Compound & Space group & Case & Method & Remark & Theoretical minimum direct band gap [eV] & experiment \\
\hline
TiSn2Se6 & - & nanosheet, +3% uniaxial strain along a shortest lattice vector & DFT (PBEsol) & doubtful: the gap is so narrow that the bands may be crossed or inverted & 0.505 & - \\
GaAlN2 & C2/m & - & WC & - & 2.218 & - \\
AlTaO4 & P-4m2 & at 16 GPa & GW (G0W0 from PBE) & - & 4.820 & - \\
ZrTiO4 & Cmmm & -1.5% uniaxial strain along [001] & rev-vdW-DF2 & - & 2.180 & unstrained ZrTiO4 (alloy, Pbcn): band gap = 3.65 eV (diffuse reflectance at room temperature) \\
WSe2 & - & nanosheet, +0.5% biaxial strain in its plane & r²SCAN+rVV10 & - & 1.623 & - \\
CS2 & Ima2 & - & HSE06@PBE & - & 2.864 & - \\
HgZnTe2 & R3m & - & rSCAN & - & 0.429 & - \\
LiAl5S8 & F-43m & - & PBE0 & - & 3.912 & - \\